Simulation summary

crystal, symmetry, system, method, remark, result, experiment
BaSrPdAg, F-43m, -, MS-PBEl, -, "near-Fermi-level density of states (DOS, window half-width ≈ 0.2 eV) 0.577 states/eV per atom; mean Fermi velocity ⟨vF⟩ 5.398 10⁵ m/s", -
CaS3, #41, -, PBEsol+D3(BJ), -, formation energy from the elements -1.33 eV/atom, -
MnFe2Co3, #123, +2.4% biaxial strain in the (110) plane, HSE06, -, total magnetic moment per atom 2.42 μ_B/atom, -
Zr8Se3S, Imm2, -, HSEsol, -, average volume per atom 20.8 Å3/atom, -
ordered Sr0.8Ca0.2S, #139, -, r²SCAN, doubtful, effective mass of electrons 0.42 m0, -
Cs2HgGeSe4, I-42m, -, r²SCAN, -, static dielectric constant 9.6, -
Cs5F4Br, #12, -, PBEsol, -, GH 7.15 GPa; aggregate Young's modulus Y (VRH) 18.13 GPa; VRH Poisson's ratio 0.268; longitudinal sound speed in the polycrystalline material 2.269 km/s; transverse elastic wave velocity in the polycrystal 1.277 km/s, -
MgB2Se2S2, #8, -, r²SCAN, -, average volume per atom 19.1 Å3/atom, -
TiAg3, #194, -1% biaxial strain in the (0001) plane, HSE06, doubtful, energy relative to the unstrained structure 2.096 meV/atom; mean in-plane normal stress in the tension-positive convention -1.894 GPa, -
MgLu2HfO6, #148, -, PBEsol, -, elastic stiffness constant C44 44.98 GPa; VRH Poisson's ratio 0.245; longitudinal sound speed in the polycrystalline material 4.901 km/s; transverse elastic wave velocity in the polycrystal 2.848 km/s; Debye temperature from elastic constants 405.7 K, -
TaW4, #166, -, EAM (force field), -, average volume per atom 16.2 Å3/atom, -
Al4PtNi, #65, -, r²SCAN, -, bulk modulus 141 GPa, -
Na2TlAsSe4, I-42m, -, PET-OMat-S (machine-learned potential), -, average volume per atom 30.6 Å3/atom, -
CdZn3O4, R3m, -1.6% biaxial strain in the (11-20) plane, PBEsol, without LO-TO splitting, ω_max(Γ) 575 1/cm, -
CaCl2-type GeO2, Pnnm, at 4.5 GPa, r²SCAN, -, average volume per atom 9.1 Å3/atom, GeO2 (P42/mnm) at ambient pressure: volume 9.23 Å³/atom (diffraction)
MgHgZnS3, #8, -, PBEsol, -, lowest zone-center optical phonon frequency (negative if imaginary) 43.20 1/cm, -
Ga4C3, #166, -1.6% biaxial strain in the (0001) plane, PBEsol, -, average volume per atom 11.9 Å3/atom, -
Ga3AlBN5, #160, -, HISS+SOC, -, calculated bandgap 4.84 eV, -
cubic LuH2, -, -, r²SCAN, -, total EPC strength λ 0.326; mean free path of electrons at 300 K 10.24 nm, -
Au2TiF6, #162, -, PBEsol, -, effective mass of electrons 0.77 m0, -
ZrWSn2Se6S2, #12, -, PET-MAD-S 1.6 (machine-learned potential), -, formation energy from the elements -0.70 eV/atom, -
Ca2Zn3CdSe4Te2, P1, -, PBEsol, -, hole effective mass (harmonic mean over directions) 0.333 m0; GH 16.86 GPa; aggregate Young's modulus Y (VRH) 44.59 GPa; VRH Poisson's ratio 0.322; longitudinal sound speed in the polycrystalline material 3.543 km/s, -
TaNiGa, #216, +1% biaxial strain in the (001) plane, B1WC, -, average volume per atom 15.3 Å3/atom, -
CdZn2Se3, P3m1, at 4.5 GPa, HSE06, -, average volume per atom 23.4 Å3/atom, -